Computed values

CsNa₂As (cesium sodium arsenide) [R3m, rhombohedral] | HSE06 | lattice parameter a 5.108 Å | lattice parameter c 19.75 Å | ρ_calc 2.833 g/cc | mean distance to the closest neighbouring atom 3.110 Å
Pt-Ni compound Pt₄Ni₅ [C2/m, monoclinic], ferromagnetic configuration | PBEsol | lattice parameter a 8.286 Å | b lattice parameter 3.673 Å | lattice parameter c 7.879 Å | ρ_calc 15.70 g/cc | mean distance to the closest neighbouring atom 2.569 Å | lattice angle β of the conventional cell 108.7 deg
Hg₃ZnSTe₃ [R3m, rhombohedral] | PBEsol | lattice parameter a 8.816 Å | lattice parameter c 10.79 Å | ρ_calc 7.424 g/cc | mean distance to the closest neighbouring atom 2.559 Å
Mg-Pt-Al compound MgPt₂Al [P4/mmm, tetragonal] | r2SCAN | lattice parameter a 2.907 Å | lattice parameter c 7.075 Å | ρ_calc 12.26 g/cc | mean distance to the closest neighbouring atom 2.659 Å | shortest Mg–neighbor distance in the first coordination shell 2.826 Å | longest Mg–neighbour distance in the first coordination sphere 2.907 Å
Mg₂V₂O₇ (magnesium vanadium oxide) [C2/m, monoclinic] | PBEsol | lattice parameter a 6.319 Å | b lattice parameter 8.647 Å | lattice parameter c 4.953 Å | ρ_calc 3.294 g/cc | mean distance to the closest neighbouring atom 1.779 Å | lattice angle β of the conventional cell 102.1 deg; vs observed: Mg2V2O7 (triclinic, P-1): density 3.26 g/cm³ (calculated from unit cell, X-ray)
Nb-W-Pt-Cu compound NbWPtCu [Pmm2, orthorhombic] | r2SCAN | lattice parameter a 2.731 Å | b lattice parameter 4.478 Å | lattice parameter c 4.921 Å | ρ_calc 14.77 g/cc | mean distance to the closest neighbouring atom 2.727 Å | shortest Cu–neighbor distance in the first coordination shell 2.723 Å
CeRhIn [P-62m], -1.5% biaxial strain in the (0001) plane | r2SCAN | lattice parameter a 7.462 Å | lattice parameter c 4.029 Å | ρ_calc 9.176 g/cc | mean distance to the closest neighbouring atom 2.860 Å | shortest Rh–neighbor distance in the first coordination shell 2.744 Å | longest Rh–neighbour distance in the first coordination sphere 3.019 Å; vs observed: unstrained CeRhIn (P-62m): a = 7.552, c = 4.055 Å
V₂O₅ (vanadium oxide) [P1̄, triclinic] | rVV10 (remark: doubtful) | lattice parameter a 4.282 Å | lattice parameter c 6.724 Å